Computed values

AM05 run on SrZrN₂ (space group No. 129) finished: computed smallest direct gap = 1.169 eV
HSE run on magnesium oxide (space group No. 225) finished: computed smallest direct gap = 6.564 eV [expt.: band gap 8.0 eV (NaCl type)]
M06 run on Ga₂Al₃N₅ (space group No. 160) finished: computed smallest direct gap = 5.003 eV [expt.: Al0.6Ga0.4N (alloy, wurtzite, P63mc): band gap 4.72 eV (film, 295 K, optical transmission)]
HSE run on MgCd₃O₄ (space group No. 47) finished: computed smallest direct gap = 1.371 eV
HSE run on CdHgS2 (space group Cm) finished: computed smallest direct gap = 1.180 eV
TPSSh run on SrMgPCl (space group No. 156) finished: computed smallest direct gap = 3.082 eV
HSE run on osmium tetraphosphide (space group No. 20) finished: computed smallest direct gap = 1.779 eV [expt.: OsP4 (h, triclinic, P-1): band gap 0.6 eV (powder, 450 to 500 K, thermal gap, twice the resistivity activation energy, resistivity vs temperature)]
HSE run on Cs₂KOCl (space group No. 123) finished: computed smallest direct gap = 1.633 eV
GGA-PBEsol run on VFe₄AlSi₂ (space group No. 166), -2.25% biaxial strain in the (10-10) plane, other dimensions held finished: computed smallest direct gap = 0.291 eV
r²SCAN+D3(BJ) run on SrCa₃S₄ (space group No. 123), +1.5% uniaxial strain along [110], other dimensions held finished: computed smallest direct gap = 2.811 eV
HSE run on SrInSnH (space group No. 156) finished: computed smallest direct gap = 1.147 eV
LAK run on Ga₂Al₂BP₅ (space group No. 160) finished: computed smallest direct gap = 1.448 eV
revM06 run on lithium metatitanate (space group No. 44) finished: computed smallest direct gap = 6.304 eV
HSE run on LaAlF₆ (space group No. 225) finished: computed smallest direct gap = 9.277 eV
HSE run on CdSrBiAsO₆ (space group No. 146) finished: computed smallest direct gap = 3.840 eV
r²SCAN run on Cd₂MgHg₂ZnS₆ (space group No. 8), -3% biaxial strain in the (001) plane finished: computed smallest direct gap = 1.215 eV
HSE run on MgZn₂S₂Se (space group No. 156), on the lattice of CdZn2S2Se finished: computed smallest direct gap = 2.675 eV
vdW-DF run on RuIn3 (space group P42/mnm), +1.6% uniaxial strain along [110] finished: computed smallest direct gap = 0.479 eV
DD-RSH-CAM run on strontium peroxide (space group No. 63) finished: computed smallest direct gap = 7.602 eV
HSE run on Y3GaAl2N6 (space group P3m1) finished: computed smallest direct gap = 3.225 eV
r²SCAN run on InGa₂As₃ (space group No. 186) finished: computed smallest direct gap = 0.295 eV
HISS run on In2AlBAs4 (space group Amm2) finished: computed smallest direct gap = 0.500 eV
HSE run on Ag2HgGeS4 (space group I-42m), -1% biaxial strain in the (001) plane finished: computed smallest direct gap = 1.317 eV, energy relative to the unstrained cell = 0.889 meV/atom, mean in-plane stress, positive in tension = -0.616 GPa
HSE06+D3 run on 1T-HfSe2 (space group P-3m1), +1.5% shear strain between [1-100] and [0001] finished: computed smallest direct gap = 2.224 eV, energy relative to the unstrained cell = 0.112 meV/atom, shear stress = 0.090 GPa [expt.: unstrained HfSe2 (1T, P-3m1): smallest direct gap 2.02 eV (reflectivity)]
HSE run on Pb₃CdSTe₃ (space group No. 38) finished: computed smallest direct gap = 1.126 eV
WC run on hexagonal lanthanum oxide, +1.5% uniaxial strain along [1-100] finished: computed smallest direct gap = 3.902 eV [expt.: La2O3 (C-form, Ia-3): optical gap 5.6 eV (film, onset of strong absorption, UV absorption edge)]
HSEsol run on CdHgTe2 (space group I-42d) finished: computed smallest direct gap = 0.574 eV
B3LYP run on CsScS₂ (space group No. 166) finished: computed smallest direct gap = 3.849 eV
GGA-PBEsol run on LiNbSeO₆ (space group No. 146) (remark: doubtful: two programs disagree under PBEsol) finished: computed smallest direct gap = 2.099 eV
M05-2X run on NaAgF6 (space group R-3), +2% uniaxial strain along [1-100], other dimensions held finished: computed smallest direct gap = 7.297 eV
GW (G0W0@r²SCAN) run on CdMgSSe (space group No. 8) finished: computed smallest direct gap = 3.094 eV
DD-RSH-CAM run on 3R-WS2 (space group R3m), -1.2% uniaxial strain along [1-100] finished: computed smallest direct gap = 2.439 eV [expt.: unstrained WS2 (3R, R3m): smallest direct gap 2.06 eV (77 K, A exciton transition energy, exciton binding not added)]